DFT results

According to r2SCAN meta-GGA, Ag$_2$Cr$_3$S$_6$Te (P$\bar{6}$2m) has a magnetic moment per atom of 0.2 μB/atom.
According to revPBE, Zr2Mo2S7Br (Pm) (close pair) (remark: doubtful: it includes the strain energy of another functional's geometry) has a defect–defect interaction energy (negative if attractive) of 0.084 eV.
According to MACE-MPA-0 (machine-learned potential), WSiC$_2$ (Pmn2$_1$) has a formation energy from the elements of 0.2 eV atom⁻¹.
According to DFT (PBE), the (0001) surface of trigonal Te (P3121) (17.9 Å film) has a surface formation energy of 0.4 J/m2.
In experiments on bulk Zr (P63/mmc), the band gap is 0 eV (a metal, no gap). According to r2SCAN+rVV10, a hexagonal close-packed zirconium(11$\bar{2}$0) slab (8.0 Å film) has a calculated band gap of 0.0 eV.
According to HSE06 hybrid DFT, a freestanding sheet of As$_2$Se$_3$ (arsenic selenide) (R$\bar{3}$m) (2 layers) has an ionization energy of 5.4 eV.
At the DFT (PBE) level, the point defect $\mathrm{Bi_{Sb}}$ in NiSb$_2$ (nickel diantimonide) (Pnnm) (1 in 16) shows a substitution energy E$_{sub}$ of 0.3 eV.
According to DFT (PBE), a TiNi$_2$Al$_3$(10$\bar{1}$0) slab (P$\bar{3}$m1) (7.2 Å film) has a density of states N(E) averaged over approximately E$_F$ ± 0.2 eV of 0.886 states/eV per atom.
According to r2SCAN meta-GGA, an IrPtSi$_2$(100) slab (Pmn2$_1$) (3.5 Å film) has a density of states N(E) averaged over approximately E$_F$ ± 0.4 eV of 0.572 states/eV per atom.
At the DFT (PBE) level, a CoPt$_2$Al$_2$(010) slab (Imm2) (5.6 Å film) shows a nearest-neighbor distance averaged over all atoms of 2.459 Å, an extent of the slab's atomic coordinates along the surface normal of 3.932 Å and a closest atom–atom distance of 2.360 Å.
At the r2SCAN+D3(BJ) level, Be2Zn2Se3Te (Pmm2) shows an effective mass of electrons of 0.30 m_e.
According to DFT (PBE), MnFePtNi$_9$ (P4mm) has a density of states N(E) averaged over approximately E$_F$ ± 0.4 eV of 1.137 states/eV per atom, a spin polarisation near the Fermi level of -41.42 %, a max. atomic spin moment m$_s$ of 3.379 μ_B and a ΔE$_{mix}$ vs. P4/mmm Fe$_2$PtNi$_9$ and P4/mmm Mn$_2$PtNi$_9$ of -0.796 meV per atom.
According to DFT-LDA, the (100) surface of GaAl2 (C2/m) (14.0 Å film) has a work function of 4.1 eV.
In experiments on HfO2 (phase not stated), the electron affinity is 2.5 eV. At the RPBE level, a monoclinic hafnia(010) slab (10.4 Å film) shows an electron affinity of 1.8 eV.
At the rev-vdW-DF2 level, SnGeSb$_4$Te$_8$ (Cm) shows a mean atomic volume of 32 Å^3/atom.
According to DFT (PBEsol), Ga$_2$Al$_3$As$_5$ (Cm) has a calculated largest spacing between adjacent energy levels near the Fermi level of 0.946 eV and a calculated HOMO-LUMO gap of 0.946 eV.
According to DFT (PBEsol), Cs2LiGaH4F2 (C2/m) has an average electronic part of the relative permittivity of 3.202 and a directionally averaged long-wavelength refractive index of 1.789.
Experiment gives bulk Si3N4 (amorphous) a band gap of 5.0 eV (298 K). At the PBE+D3(BJ) level, a β-silicon nitride(0001) slab (5.8 Å film) shows a calculated band gap of 2.6 eV.
At the DFT (PBEsol) level, CsRbAg$_4$I$_6$ (Amm2) shows an incompressibility of 12 GPa.
According to r2SCAN meta-GGA, TiSi (titanium monosilicide) (Pnma) (under +2.4% of biaxial strain in the (100) plane) has a density of states N(E) averaged over approximately E$_F$ ± 0.4 eV of 0.389 states/eV per atom.
According to MACE-MPA-0+D3(BJ) (machine-learned potential), a neutral S interstitial in Ga2SeS (R3m) (52-atom cell, from the pure elements) has a formation energy of 0.6 eV.
According to HSE06 hybrid DFT, the (11-20) surface of ScInN2 (R-3m) (8.2 Å film) has a calculated band gap of 0.9 eV.
At the DFT (PBE) level, Mo substituting for V in FeVO4 (Cmcm) (1 in 6) (remark: not the ground state) shows a total magnetization of the cell of 29 μ_B and a max. atomic spin moment m$_s$ of 3.923 μ_B.
According to optB88-vdW, YAlIn2 (P4/mmm) (remark: doubtful: it includes the strain energy of another functional's geometry) has a ΔE$_{mix}$ vs. Pm$\bar{3}$m YAl$_3$ and Pm$\bar{3}$m YIn$_3$ of 44.07 meV per atom.
According to DFT (PBE), the neutral point defect $\mathrm{Va_{S}}$ (next to 1 Hg and 3 Mg) in MgHgS$_2$ (R3m) (28-atom cell, from the pure elements) has a formation energy of 2.3 eV.
At the r2SCAN meta-GGA level, the (010) surface of Ti3CrCN3 (Cm) (7.5 Å film) shows a density of states N(E) averaged over approximately E$_F$ ± 0.2 eV of 0.365 states/eV per atom, a spin polarisation near the Fermi level of 8.46 % and a max. atomic spin moment m$_s$ of 1.982 μ_B.
At the DFT (PBEsol) level, Cd substituting for Ga (site 1 of 3) in InGaN2 (Cm) (16.7% Cd) (remark: doubtful) shows a total magnetization of the cell of 0.093 μ_B and a max. atomic spin moment m$_s$ of 0.017 μ_B.
According to MS2, an OsRuAl$_4$(100) slab (C2/m) (8.4 Å film) (remark: doubtful: it includes the strain energy of another functional's geometry) has a surface formation energy of 2.1 J/m2.
According to DFT (PBE), a freestanding sheet of 1T-platinum diselenide (P$\bar{3}$m1) (4 layers) (remark: doubtful) has a density of states N(E) averaged over approximately E$_F$ ± 0.2 eV of 0.189 states/eV per atom.
According to PBE+D3(BJ), Ga$_4$Se$_3$S (P3m1) has an a-axis length of 3.736 Å and a c lattice constant of 15.91 Å.
At the LAK level, zincblende indium bismuthide shows a density of states N(E) averaged over approximately E$_F$ ± 0.4 eV of 0.069 states/eV per atom.
According to DFT (PBE), a Ti$_2$CN(11$\bar{2}$0) slab (P$\bar{3}$m1) (9.0 Å film) has a surface formation energy of 3.0 J/m2.